Calculated properties

Hf6Mn3Ni2Ir in Immm by DFT (LDA) -> density of states within about 0.4 eV of the Fermi energy 0.716 states/eV per atom
In4AsSb3 in R3m by DFT-PBEsol (remark: without LO-TO splitting) -> ω_max(Γ) 203 cm-1
HfPtAl in P6_3/mmc by HISS (remark: without LO-TO splitting) -> ω_max(Γ) 373 cm-1
Sr3GaO in Pm-3m by DFT-r2SCAN -> V/N 27.0 A^3/atom
Te2Se in R3m, -1.2% biaxial strain in the (0001) plane by r2SCAN+rVV10 -> V/N 30.6 A^3/atom
Sc2HfNbO in P4/mmm by CHGNet 0.3.0 (machine-learned potential) -> lowest ω_opt(Γ) (< 0 if imaginary) 56.77 cm-1
CuInTe2 in I-42d, -1% [100] uniaxial strain by r2SCAN+SOC -> V/N 30.3 A^3/atom [experimental value: unstrained CuInTe2 (I-42d): volume 29.33 Å³/atom (diffraction)]
LaInN in P4/nmm by DFT (LDA) (remark: doubtful) -> density of states within about 0.2 eV of the Fermi energy 0.746 states/eV per atom